HSE run on Mg3CdO4 in Pmn21 finished: theoretical smallest valence-to-conduction band separation at the same k-point = 3.87 eV
HSE run on lithium aluminum selenide (LiAlSe2) in I-42d, no. 122 finished: theoretical smallest valence-to-conduction band separation at the same k-point = 3.97 eV [measured: LiAlSe2 (Pna21): band gap 3.6 eV (powder, optical band gap)]
HSE run on La3ScO6 in R-3 finished: theoretical smallest valence-to-conduction band separation at the same k-point = 5.63 eV, theoretical Eg^SOC = 5.62 eV, calculated density = 5.64 g cm⁻³, energy relative to competing phases = 32 meV/atom
r²SCAN run on Hg3GeO4 in P1, no. 1 finished: theoretical smallest valence-to-conduction band separation at the same k-point = 2.69 eV
r²SCAN run on defect chalcopyrite zinc aluminum telluride finished: theoretical smallest valence-to-conduction band separation at the same k-point = 2.16 eV
HSE run on CuHg2BSe4 in I-4 finished: theoretical smallest valence-to-conduction band separation at the same k-point = 0.76 eV
HSE run on wurtzite gallium(III) phosphide in P6_3mc, no. 186 finished: theoretical smallest valence-to-conduction band separation at the same k-point = 2.12 eV, calculated density = 4.09 g cm⁻³, energy relative to competing phases = 10 meV/atom [measured: GaP (cubic -43m, F-43m): density 4130 kg/m³; GaP (wurtzite, P63mc): band gap 2.13 eV (nanostructure, 4 K)]
HSE run on Zn2SiO5 in Imm2 finished: theoretical smallest valence-to-conduction band separation at the same k-point = 4.45 eV
r²SCAN+U run on Fe4O3F5 in Cmcm finished: theoretical smallest valence-to-conduction band separation at the same k-point = 1.10 eV
HSE run on Cu2InAlSe2S2 in C2, no. 5 finished: theoretical smallest valence-to-conduction band separation at the same k-point = 1.79 eV, calculated density = 4.70 g cm⁻³, energy relative to competing phases = 43 meV/atom
HSE run on RbAgZrS3 in P2_1/m, no. 11 finished: theoretical smallest valence-to-conduction band separation at the same k-point = 1.73 eV
r²SCAN+rVV10 run on ZnIn2Se2S2 in P-42m, no. 111 finished: theoretical smallest valence-to-conduction band separation at the same k-point = 1.54 eV
HSE run on CoP2 in P21/c finished: theoretical smallest valence-to-conduction band separation at the same k-point = 0.77 eV [measured: band gap 0.34 eV (powder, temperature dependence of resistivity)]
HSE run on RbCu2TaS4 in Ama2, no. 40 finished: theoretical smallest valence-to-conduction band separation at the same k-point = 3.17 eV, calculated density = 4.25 g cm⁻³, energy relative to competing phases = -10 meV/atom
HSE run on Ga5N3S3 in Pmm2, no. 25 finished: theoretical smallest valence-to-conduction band separation at the same k-point = 0.44 eV
HSE run on HgZn2S3 in Fdd2, no. 43 finished: theoretical smallest valence-to-conduction band separation at the same k-point = 2.15 eV
HSE run on lead hexaselenohypodiphosphate (Pb2P2Se6) in P2_1/c, no. 14 finished: theoretical smallest valence-to-conduction band separation at the same k-point = 2.42 eV
HSE run on wolframite indium tantalate in P2/c, no. 13 finished: theoretical smallest valence-to-conduction band separation at the same k-point = 5.53 eV
HSE run on GeSe2 in Fdd2 finished: theoretical smallest valence-to-conduction band separation at the same k-point = 2.53 eV [measured: GeSe2 (P21/c): band gap 2.74 eV (at an unstated temperature)]
HSE run on YPSe4 in P-1, no. 2 finished: theoretical smallest valence-to-conduction band separation at the same k-point = 1.84 eV
HSE run on Sc2MoO6 in P42/mnm finished: theoretical smallest valence-to-conduction band separation at the same k-point = 3.16 eV, calculated density = 4.49 g cm⁻³, energy relative to competing phases = 98 meV/atom
HSE run on Ag2CdGeTe3S in Cm, no. 8 finished: theoretical smallest valence-to-conduction band separation at the same k-point = 0.77 eV
r²SCAN+rVV10 run on MgHgSeS in P3m1 finished: theoretical smallest valence-to-conduction band separation at the same k-point = 0.93 eV
HSE run on LiErO2 in P2_1/c, no. 14 (remark: 4f levels left out) finished: theoretical smallest valence-to-conduction band separation at the same k-point = 5.81 eV, theoretical Eg^SOC = 5.78 eV